Q: What does HSEsol+SOC give for Sb₁₂P₂Se₁₄Te₇ (P1) (close pair)?
A: The theoretical maximum gap around the Fermi energy is 0.274 eV and the theoretical energy separation between the highest filled and lowest empty states is 0.274 eV.

In experiments on undoped Ga2Se3 (β, Cc), the band gap is 1.98 eV (300 K, electrical).
Task: estimate the r2SCANh result for Ni substituting for Ga (site 2 of 2) in beta-Ga2Se3 (Cc) (8.33% Ni).
Answer: theoretical maximum gap around the Fermi energy 0.756 eV, theoretical energy separation between the highest filled and lowest empty states 0.627 eV, M_tot per cell 3 Bohr magnetons and largest single-site spin moment (m_max) 1.522 Bohr magnetons

Q: What does HSE06 give for an As dopant on a Te site (As(Te)) in Be₃ZnTe₄ (P4̄3m) (1 in 32)?
A: The theoretical maximum gap around the Fermi energy is 2.509 eV and the theoretical energy separation between the highest filled and lowest empty states is 0.000 eV.

In the lab, Mg3Pb3P2TeO14 (P321) shows a band gap of 4.96 eV (trigonal).
Q: What does MN12-SX give for Mg₃Pb₃P₂TeO₁₄ (P321)?
A: The theoretical maximum gap around the Fermi energy is 4.675 eV and the theoretical energy separation between the highest filled and lowest empty states is 4.675 eV.

Task: estimate the HSE06 result for a Te dopant on a Mg site (Te(Mg)) (4-fold site) in hexagonal Mg₃BN₃ (1 in 18).
Answer: theoretical maximum gap around the Fermi energy 1.341 eV and theoretical energy separation between the highest filled and lowest empty states 1.341 eV

Task: estimate the HSE06 result for Bi substituting for Pb (site 3 of 6) in Pb6SnSe4Te3 (Cm) (1 in 18).
Answer: theoretical maximum gap around the Fermi energy 0.498 eV and theoretical energy separation between the highest filled and lowest empty states 0.000 eV

Task: estimate the HSE06+D3(BJ) result for LiZnCl3 (Cmc21).
Answer: theoretical maximum gap around the Fermi energy 5.894 eV and theoretical energy separation between the highest filled and lowest empty states 5.894 eV

Task: estimate the HSEsol result for Cu₂HgSiSe₄ (Pmn2₁).
Answer: theoretical maximum gap around the Fermi energy 0.976 eV and theoretical energy separation between the highest filled and lowest empty states 0.976 eV

Q: What does HSE06+D3(BJ) give for Hf₄ZrS₁₀ (P3̄m1)?
A: The theoretical maximum gap around the Fermi energy is 1.439 eV and the theoretical energy separation between the highest filled and lowest empty states is 1.439 eV.

In the lab, undoped Mg2SiO4 (forsterite, Pnma) shows a band gap of 7.8 eV.
Task: estimate the RS-DDH result for an Au dopant on a Si site (Au(Si)) in Mg₂SiO₄ (P3̄m1) (1 in 6) (remark: doubtful).
Answer: theoretical maximum gap around the Fermi energy 4.578 eV

Experiment gives undoped GeS2 (amorphous) an optical gap of 3.2 eV (298 K, approximate).
Task: estimate the DD-r2SCANH result for a Si dopant on a Ge site (Si(Ge)) (site 1 of 2) in GeS₂ (Fdd2) (1 in 12).
Answer: theoretical maximum gap around the Fermi energy 4.395 eV and theoretical energy separation between the highest filled and lowest empty states 4.395 eV

Experimentally, undoped BaZrN2 (P4/nmm) has a band gap of 1.97 eV (polycrystal, optical absorption edge).
Task: estimate the vdW-DF-C09 result for C substituting for N in BaZrN2 (I-42d) (6.25% C).
Answer: theoretical maximum gap around the Fermi energy 1.654 eV and theoretical energy separation between the highest filled and lowest empty states 0.000 eV

When YTaO4 (P2/c) is measured, the optical gap is 5.1 eV (at an unstated temperature, from absorption and luminescence, on a powder).
Task: estimate the PBEsol result for a Se dopant on an O site (Se(O)) (4-fold site) in M'-YTaO₄ (3.12% Se).
Answer: theoretical maximum gap around the Fermi energy 3.132 eV and theoretical energy separation between the highest filled and lowest empty states 3.132 eV

Q: What does SCAN0 give for a Si dopant on an As site (Si(As)) in BaCaAs₂ (P6̄m2) (1 in 16) (remark: doubtful)?
A: The theoretical maximum gap around the Fermi energy is 0.621 eV and the theoretical energy separation between the highest filled and lowest empty states is 0.621 eV.

Task: estimate the HISS result for Rb₃Li₂I₅ (Immm).
Answer: theoretical maximum gap around the Fermi energy 4.896 eV and theoretical energy separation between the highest filled and lowest empty states 4.896 eV

Q: What does PBEsol0 give for a N dopant on an O site (N(O)) (site 4 of 8) in CdZnGeO₄ (Cm) (6.25% N)?
A: The theoretical maximum gap around the Fermi energy is 2.492 eV, the theoretical energy separation between the highest filled and lowest empty states is 2.492 eV, the M_tot per cell is 1 Bohr magnetons and the largest single-site spin moment (m_max) is 0.626 Bohr magnetons.

Task: estimate the r2SCAN+rVV10 result for Co substituting for Fe in FeSb4 (C2) (1 in 6).
Answer: theoretical maximum gap around the Fermi energy 0.375 eV and theoretical energy separation between the highest filled and lowest empty states 0.000 eV

Task: estimate the r2SCAN-L result for KZnB₃O₆ (P1̄).
Answer: theoretical maximum gap around the Fermi energy 4.629 eV and theoretical energy separation between the highest filled and lowest empty states 4.629 eV

Task: estimate the GW (G₀W₀@r2SCAN) result for a Ni dopant on a Li site (Ni(Li)) (site 1 of 3) in Li₅ReO₆ (C2/m) (1 in 20) (remark: doubtful: a single step from semilocal orbitals may not be sound here).
Answer: theoretical maximum gap around the Fermi energy 0.865 eV and theoretical energy separation between the highest filled and lowest empty states 0.865 eV

Task: estimate the HISS+SOC result for a neutral missing Se atom (v(Se)) (site 2 of 5) in Pb₅SnSSe₅ (P1) (36-atom cell) (remark: doubtful: the cells may differ in a second way, such as a distortion that only some of them made, so their differences needn't come from the stated change).
Answer: theoretical maximum gap around the Fermi energy 0.413 eV and theoretical energy separation between the highest filled and lowest empty states 0.413 eV

Task: estimate the HSE06 result for a Te dopant on a Cu site (Te(Cu)) in CuBC₄N₄ (P4̄3m) (1 in 4).
Answer: theoretical maximum gap around the Fermi energy 1.973 eV, theoretical energy separation between the highest filled and lowest empty states 1.717 eV, M_tot per cell 1 Bohr magnetons and largest single-site spin moment (m_max) 0.330 Bohr magnetons

Task: estimate the r2SCAN result for SnBGe₁₀ (P1) (close pair).
Answer: theoretical maximum gap around the Fermi energy 0.365 eV and theoretical energy separation between the highest filled and lowest empty states 0.000 eV

Task: estimate the HSE06 result for a C dopant on a P site (C(P)) in In₂Ga₂PAs₃ (C2) (1 in 4).
Answer: theoretical maximum gap around the Fermi energy 0.889 eV and theoretical energy separation between the highest filled and lowest empty states 0.000 eV

Task: estimate the HISS result for CaMnGe₂O₇ (C2).
Answer: theoretical maximum gap around the Fermi energy 3.612 eV, theoretical energy separation between the highest filled and lowest empty states 3.612 eV and largest single-site spin moment (m_max) 2.741 Bohr magnetons